formula, symmetry, system, experiment, method, result
Sn₅Ge₂C₃, "R3m, #160", -, -, DFT-r2SCAN, "crystal density 6.014 g/cm3; average nearest-neighbor distance ⟨dNN⟩ 2.180 angstrom; lattice parameter a 3.573 angstrom; c 58.06 angstrom; ⟨dNN⟩ (C site, 4-fold coordination) 2.097 angstrom"
Sc₂Tl₂As₂O, "I4/mmm, #139", -, -, r2SCAN+rVV10, "crystal density 6.992 g/cm3; average nearest-neighbor distance ⟨dNN⟩ 2.625 angstrom; lattice parameter a 4.272 angstrom; c 17.29 angstrom; ⟨dNN⟩ (Tl site, 14-fold coordination) 3.610 angstrom"
InAu₆La₂, "Fm3̄m, #225", -, -, DFT-r2SCAN, "crystal density 12.43 g/cm3; average nearest-neighbor distance ⟨dNN⟩ 2.844 angstrom; lattice parameter a 9.441 angstrom; ⟨dNN⟩ (La site, 12-fold coordination) 3.355 angstrom"
MnNd₂O₄, "I4/mmm, #139", -, -, DFT-PBEsol, "crystal density 7.412 g/cm3; average nearest-neighbor distance ⟨dNN⟩ 2.129 angstrom; lattice parameter a 3.859 angstrom; c 12.26 angstrom; ⟨dNN⟩ (Mn site, 4-fold coordination) 1.929 angstrom"
Zr2Sn, P63/mmc, -, -, DFT-PBEsol, crystal density 7.787 g/cm3; average nearest-neighbor distance ⟨dNN⟩ 2.913 angstrom; lattice parameter a 5.011 angstrom; c 5.906 angstrom; average Zr-site bond length (first coordination sphere) 3.158 angstrom
CuAu₂CoGe₂, "Immm, #71", -, -, DFT-PBEsol, "crystal density 12.23 g/cm3; average nearest-neighbor distance ⟨dNN⟩ 2.523 angstrom; lattice parameter a 3.604 angstrom; b-axis lattice constant 4.051 angstrom; c 12.31 angstrom; ⟨dNN⟩ (Ge site, 9-fold coordination) 2.625 angstrom"
BeMnS2, I-42d, -, -, DFT-r2SCAN, "crystal density 3.027 g/cm3; average nearest-neighbor distance ⟨dNN⟩ 2.193 angstrom; lattice parameter a 5.293 angstrom; c 10.03 angstrom; ⟨dNN⟩ (S site, 4-fold coordination) 2.260 angstrom"
full-Heusler AlFeCo₂, -, +0.8% biaxial strain in the (110) plane, -, DFT-PBEsol, crystal density 7.412 g/cm3; average nearest-neighbor distance ⟨dNN⟩ 2.433 angstrom; shortest bond length from Al to its first coordination sphere 2.435 angstrom; d_max from Al to its first coordination shell 2.454 angstrom; εzz (z normal to the (110) plane) -0.493 %
Ir₃Fe, "Pm3̄m, #221", +1.5% biaxial strain in the (111) plane, "unstrained Ir3Fe (chengdeite, Pm-3m): density 19.3 g/cm³ (X-ray density)", DFT-PBEsol, crystal density 19.18 g/cm3; average nearest-neighbor distance ⟨dNN⟩ 2.665 angstrom; shortest bond length from Fe to its first coordination sphere 2.665 angstrom; d_max from Fe to its first coordination shell 2.705 angstrom; εzz (z normal to the (111) plane) -0.682 %
Zn₂BaRb₂S₄, "P1̄, #2", P-1 order with 50% unlike pairs, -, DFT-r2SCAN, crystal density 3.719 g/cm3; average nearest-neighbor distance ⟨dNN⟩ 2.594 angstrom; lattice parameter a 7.870 angstrom; b-axis lattice constant 8.104 angstrom; c 8.737 angstrom
CuRu₄Sr₂Sb₃, "P4̄m2, #115", -, -, DFT-r2SCAN, crystal density 7.972 g/cm3; average nearest-neighbor distance ⟨dNN⟩ 2.756 angstrom; lattice parameter a 4.473 angstrom; c 10.50 angstrom; average Ru-site bond length (first coordination sphere) 2.595 angstrom
Zn₂LiSbSe₄, "I4̄2m, #121", -, -, DFT-r2SCAN, "crystal density 4.646 g/cm3; average nearest-neighbor distance ⟨dNN⟩ 2.520 angstrom; lattice parameter a 5.810 angstrom; c 12.19 angstrom; ⟨dNN⟩ (Zn site, 4-fold coordination) 2.476 angstrom"
RuNbN, "P4/nmm, #129", -, -, DFT-r2SCAN, crystal density 9.611 g/cm3; average nearest-neighbor distance ⟨dNN⟩ 2.103 angstrom; lattice parameter a 3.020 angstrom; c 7.879 angstrom; average Ru-site bond length (first coordination sphere) 2.075 angstrom
InHf₄MgC₂, "P6̄m2, #187", -, -, DFT-r2SCAN, "crystal density 10.21 g/cm3; average nearest-neighbor distance ⟨dNN⟩ 2.495 angstrom; lattice parameter a 3.292 angstrom; c 15.21 angstrom; ⟨dNN⟩ (Hf site, 3-fold coordination) 2.261 angstrom"
Sc2Zn5Cd, Amm2, -, -, DFT-r2SCAN, "crystal density 6.428 g/cm3; average nearest-neighbor distance ⟨dNN⟩ 2.733 angstrom; lattice parameter a 4.374 angstrom; b-axis lattice constant 6.380 angstrom; c 9.797 angstrom; ⟨dNN⟩ (Cd site, 12-fold coordination) 2.905 angstrom"
AlAg₆Y₂, "C2/m, #12", -, -, DFT-r2SCAN, crystal density 7.780 g/cm3; average nearest-neighbor distance ⟨dNN⟩ 2.747 angstrom; lattice parameter a 9.862 angstrom; b-axis lattice constant 5.855 angstrom; c 6.455 angstrom; lattice angle β of the conventional cell 102.6 °
Pd₅PtCo, "R3m, #160", -, -, DFT-r2SCAN, "crystal density 12.86 g/cm3; average nearest-neighbor distance ⟨dNN⟩ 2.674 angstrom; lattice parameter a 2.735 angstrom; c 47.00 angstrom; ⟨dNN⟩ (Pd site, 12-fold coordination) 2.746 angstrom"
PbV₃, "Cmcm, #63", -, -, DFT-r2SCAN, "crystal density 9.364 g/cm3; average nearest-neighbor distance ⟨dNN⟩ 2.514 angstrom; lattice parameter a 6.015 angstrom; b-axis lattice constant 9.571 angstrom; c 4.436 angstrom; ⟨dNN⟩ (Pb site, 14-fold coordination) 3.033 angstrom"
PbCrF6, R-3, -, -, DFT-PBEsol, "crystal density 5.087 g/cm3; average nearest-neighbor distance ⟨dNN⟩ 1.904 angstrom; lattice parameter a 5.351 angstrom; c 14.74 angstrom; ⟨dNN⟩ (Cr site, 6-fold coordination) 1.826 angstrom"
PtRb₂F₅, "P4/mmm, #123", -, -, DFT-r2SCAN, "crystal density 4.883 g/cm3; average nearest-neighbor distance ⟨dNN⟩ 2.265 angstrom; lattice parameter a 6.001 angstrom; c 4.354 angstrom; ⟨dNN⟩ (Rb site, 10-fold coordination) 3.034 angstrom"
Rb2LiGaF6, Fm-3m, -, "a = 8.208 Å (powder, X-ray diffraction)", DFT-PBEsol, "crystal density 4.437 g/cm3; average nearest-neighbor distance ⟨dNN⟩ 2.136 angstrom; lattice parameter a 8.150 angstrom; ⟨dNN⟩ (Rb site, 12-fold coordination) 2.884 angstrom"
Sn₃Mg₃S₂Te₄, "P4mm, #99", -, -, DFT-PBEsol, "crystal density 5.268 g/cm3; average nearest-neighbor distance ⟨dNN⟩ 2.807 angstrom; lattice parameter a 4.221 angstrom; c 17.76 angstrom; ⟨dNN⟩ (Mg site, 6-fold coordination) 2.984 angstrom"
SrCaInN, Cmcm, -, -, DFT-r2SCAN, "crystal density 4.365 g/cm3; average nearest-neighbor distance ⟨dNN⟩ 2.566 angstrom; lattice parameter a 3.650 angstrom; b-axis lattice constant 21.53 angstrom; c 4.968 angstrom; ⟨dNN⟩ (In site, 2-fold coordination) 2.901 angstrom"
SnClI₃, "P6₃mc, #186", -, -, HSE06+D3, crystal density 3.574 g/cm3; average nearest-neighbor distance ⟨dNN⟩ 2.524 angstrom; lattice parameter a 8.983 angstrom; c 7.112 angstrom; average Sn-site bond length (first coordination sphere) 2.317 angstrom
Rh₃Sr₄P, "Pmm2, #25", -, -, DFT-r2SCAN, crystal density 5.312 g/cm3; average nearest-neighbor distance ⟨dNN⟩ 2.693 angstrom; lattice parameter a 4.489 angstrom; b-axis lattice constant 4.694 angstrom; c 10.24 angstrom; average Rh-site bond length (first coordination sphere) 2.868 angstrom
NiCu, "Pmma, #51", -, -, DFT-PBEsol, "crystal density 9.398 g/cm3; average nearest-neighbor distance ⟨dNN⟩ 2.460 angstrom; lattice parameter a 4.070 angstrom; b-axis lattice constant 2.468 angstrom; c 4.301 angstrom; ⟨dNN⟩ (Ni site, 12-fold coordination) 2.480 angstrom"
TiN, "Pm3̄m, #221", -, "TiN (face-centred cubic, Fm-3m): density 5.4 g/cm³ (298 K)", DFT-r2SCAN, crystal density 4.422 g/cm3; average nearest-neighbor distance ⟨dNN⟩ 2.058 angstrom; lattice parameter a 4.115 angstrom; shortest interatomic distance involving Ti 2.058 angstrom
CuMoZr₆, "Pmmm, #47", -, -, DFT-r2SCAN, crystal density 7.129 g/cm3; average nearest-neighbor distance ⟨dNN⟩ 2.924 angstrom; lattice parameter a 3.350 angstrom; b-axis lattice constant 6.532 angstrom; c 7.524 angstrom; average Zr-site bond length (first coordination sphere) 3.180 angstrom
Cd₂YbP₂, "P3̄m1, #164", -, -, DFT-PBEsol, "crystal density 7.285 g/cm3; average nearest-neighbor distance ⟨dNN⟩ 2.655 angstrom; lattice parameter a 4.228 angstrom; c 6.771 angstrom; ⟨dNN⟩ (Cd site, 4-fold coordination) 2.640 angstrom"
Ti4NiAl5, P4/mmm, -, -, DFT-r2SCAN, "crystal density 4.213 g/cm3; average nearest-neighbor distance ⟨dNN⟩ 2.716 angstrom; lattice parameter a 2.822 angstrom; c 19.06 angstrom; ⟨dNN⟩ (Ti site, 8-fold coordination) 2.826 angstrom"
Ga₄Al₃N₄As₃, "Imm2, #44", -, -, DFT-r2SCAN, "crystal density 4.938 g/cm3; average nearest-neighbor distance ⟨dNN⟩ 2.116 angstrom; lattice parameter a 3.542 angstrom; b-axis lattice constant 3.548 angstrom; c 34.28 angstrom; ⟨dNN⟩ (As site, 4-fold coordination) 2.357 angstrom"
Al₃Cu₂NiHfSc₂, "Imm2, #44", -, -, DFT-r2SCAN, crystal density 6.143 g/cm3; average nearest-neighbor distance ⟨dNN⟩ 2.573 angstrom; lattice parameter a 7.060 angstrom; b-axis lattice constant 11.90 angstrom; c 6.886 angstrom